DFT results

ordered In0.25Ga0.5Al0.25Sb (R3m, No. 160) by M08-HX → calculated bandgap 2.85 eV
Hf4Pd (I4/mmm, No. 139), at the lattice parameters of Ti4Pd by PBEsol → calculated bandgap 0.00 eV
Hf2ZrS3Se3 (P3m1, No. 156) by HSE06+D3 → calculated bandgap 0.95 eV
ordered In0.5Al0.5P0.25As0.75 (P-4m2, No. 115), +2% equibiaxial strain in (110) by r²SCAN → calculated bandgap 1.13 eV
Pd2Si (P4/nmm) by rSCAN → calculated bandgap 0.00 eV; vs experiment: Pd2Si (P-62m): band gap 0 eV (a metal, no gap)
ordered Ga0.6Al0.4As0.2Sb0.8 (Imm2, No. 44) by TASK → calculated bandgap 1.07 eV
ZrTaRu2 (Fm-3m, No. 225) by PBEsol+DMFT → calculated bandgap 0.00 eV
VIr2Rh (P4/mmm, No. 123), -2% equibiaxial strain in (110) by HSE06 → calculated bandgap 0.00 eV
Co2In3 (P-3m1) by HISS → calculated bandgap 0.00 eV
ordered Hf0.5Zr0.5NbV2Ge2 (I4mm, No. 107) by HISS → calculated bandgap 0.00 eV
Ba2SrAu3O6 (C2/m) by HSE03 (remark: doubtful: the run may have ended in a false, metastable or unconverged electronic or spin state) → calculated bandgap 0.00 eV
PbGe5Si2 (P3m1, No. 156) by SCAN → calculated bandgap 0.00 eV
ZnCd2C3N6 (C2/m), +1% biaxial strain in the (010) plane by r²SCAN+D3(BJ)-ATM → calculated bandgap 2.64 eV
SrCaPt2Ga (Imm2), -1.5% biaxial strain in the (010) plane, other dimensions held by HSEsol → calculated bandgap 0.00 eV
MgScAu2 (Fm-3m, No. 225) by HSEsol → calculated bandgap 0.00 eV
LiNbCu4 (F-43m, No. 216) by HSE06 → calculated bandgap 0.00 eV
CsRbGeCl4 (I4mm, No. 107), under uniaxial strain of +1% in the [110] direction by GLLB-SC → calculated bandgap 2.78 eV
Hf2TiPt9 (P-3m1, No. 164), -0.75% equibiaxial strain in (0001) by r²SCAN → calculated bandgap 0.00 eV
InAlPAs (R3m), +1% biaxial strain in the (0001) plane, other dimensions held by MS2 → calculated bandgap 1.61 eV
Ba2CdBi2 (Cmc21, No. 36) by GLLB-SC → calculated bandgap 0.29 eV
NiPt2Se6 (R-3, No. 148) by rVV10 → calculated bandgap 0.00 eV
LiCuInGaTe4 (I-4, No. 82) by HSE06 → calculated bandgap 1.72 eV
YInO3 (Pnma, No. 62), [001], [010] shear strain component = +2.25% by HSE06 → calculated bandgap 4.29 eV; vs experiment: unstrained YInO3 (P63cm): band gap 3.8 eV (powder, diffuse reflectance edge)
alpha-Si3N4 (P31c), +4.5% shear strain between [0001] and [11-20] by PBEsol → calculated bandgap 4.42 eV; vs experiment: unstrained Si3N4 (P31c): optical gap 5.6 eV (powder, diffuse reflectance edge)